Computed values

TlTeI₃ [P2₁/c], temperature: 900, bands: hse06, carriers: holes, doping: 19 / strained cells' stresses (r2SCAN+rVV10) / longitudinal modulus, as AMSET was given it: 22 GPa
Sr₃Rh(CN)₃ (101̄0) surface [P6₃/m] / r²SCAN / surface energy: 0.6 J/m2
Ag₃SbTe₃ [R3̄] / r2SCAN+rVV10 / bulk modulus: 40 GPa
AgCu₂SbS₄ [Pmn2₁] / r²SCAN / calculated band gap: 0.0 eV
LaMn₂P₂ [I4/mmm] / Meep, on r2SCAN / wire-grid extinction ratio at 365 nm: 26.8 dB / wire-grid transmittance at 365 nm: 65 %
chalcopyrite-type zinc silicon phosphide / DD-RSH-CAM with spin-orbit coupling / calculated band gap: 2.0 eV; vs experiment: band gap = 2.17 eV (chalcopyrite)
BaTb₂O₄ [Pnma] / HSE (remark: 4f levels left out) / calculated band gap: 4.7 eV
ZnAlPS [R3m] / HSE / calculated least direct gap: 3.09 eV / density: 3.19 g/cm³ / energy above competing phases: -5 meV/atom
Ti2Al3 [P4/m] / r2SCAN with the coupling to phonons / Sommerfeld coefficient γ in r2SCAN, with any correction for spin-orbit coupling: 9.21 mJ/(mol K²)
tetragonal BaO2 [I4/mmm] / r²SCAN / static permittivity: 14; vs experiment: static permittivity = 10.7 (298 K, at 2 MHz)
Ho₂Hg [Pnma] / r²SCAN / width of the hyperbolic range of photon energy: 0.00 eV / chroma C*: 10 / lightness L*: 79 / redness a*: -1 / yellowness b*: 10 / least plasma energy over polarisations: 1.52 eV
AuGeAs [C2] / HSE / least vertical distance from the electrons' band to the next, near its edge, in HSE06, up to 5 eV: 0.46 eV
PbSb2O6 [P-31m] / HSE06, on the structure from r2SCAN, of the electrons alone, at long wavelengths / birefringence in HSE06: 0.055 / refractive index in HSE06: 1.974; vs experiment: refractive index = 2.092 (at 589 nm, in the basal plane, immersion in Cargille liquids)
La4Te3S [Pm-3m] / r2SCAN+rVV10 / energy of formation: -1.9 eV/atom
In₄SnTe₇ [Pmn2₁] / G₀W₀@r2SCAN, with spin-orbit coupling where it matters, averaged at 300 K, over all directions / mean electron mass by G0W0: 0.522 mₑ
cubic gallium arsenide / r²SCAN / electronic permittivity by r2SCAN: 11.48; vs experiment: electronic permittivity = 10.88 (300 K)
Y₄Sb₃Te [Pmmm] / r2SCAN+rVV10 / shear modulus: 42 GPa / Young's modulus: 104 GPa
Y₄CuS₃ [Pm3̄m] / HSE / volume: 22 Å³/atom
MgNi2Sb [Fm-3m] / Eliashberg theory (on r2SCAN's linear response, with PBEsol's spin-orbit correction) / coherence length without defects in r2SCAN, with any correction for spin-orbit coupling: 410 nm / product of λ and the phonons' mean square energy in r2SCAN, with any correction for spin-orbit coupling: 83 meV² / logarithmic mean energy of the phonons that couple in r2SCAN, with any correction for spin-orbit coupling: 9.5 meV
Ga₂GeTe [I4̄2d], temperature: 300, carriers: electrons, doping: 19 / strained cells' stresses (r2SCAN+rVV10) / longitudinal modulus, as AMSET was given it: 101 GPa
Sc₂Ti₂N₃ [R3̄m] / r²SCAN / net moment: 0.0 μB/atom
CdSb4Te7 [P-3m1], (10-12) surface / r2SCAN+D4 / surface energy: 0.4 J/m2
AgMg₂GaSe₄ [I4̄2m] / r2SCAN's bands fitted to HSE06's (with spin-orbit coupling) / band gap of the bands used, in HSE06 with spin-orbit coupling: 2.42 eV
Hf₃ZrN₂ [C2/m] / r²SCAN / phonon-limited resistivity at 300 K along the best direction in r2SCAN: 52.86 μΩ cm
Fe₁₀O₁₁ [P1̄] / r2SCAN+U / bulk modulus: 164 GPa
Li₃CuO₃ [P4₂/mnm] / r2SCAN+U / calculated band gap: 1.6 eV; vs experiment: Li3CuO3 (phase not stated): band gap = 0.88 eV (298 K, n-type)
Sr2NiMoO6 [I4/m] / Boltzmann equation in the hybrid HSE06 / mean width of the phonons, as a share of their frequency, in HSE06 at 300 K: 3.9 %
NiIr₂ (011) surface [Immm], no spin / r²SCAN / work function: 5.0 eV
Ag₂HgGeTeS₃ (011̄) surface [P1] / r2SCAN+rVV10 / surface energy: 0.4 J/m2
LiNiSnO4 [Imma] / r2SCAN+U / density: 5.36 g/cm³ / energy above competing phases: 40 meV/atom
KSc₂F₇ [Cmmm] / TASK / calculated excess of the least direct gap over the band gap in TASK: 0.03 eV
ScInSe₃ [Cmc2₁] / strained cells' stresses (r2SCAN+rVV10) / longitudinal modulus, as AMSET was given it: 56 GPa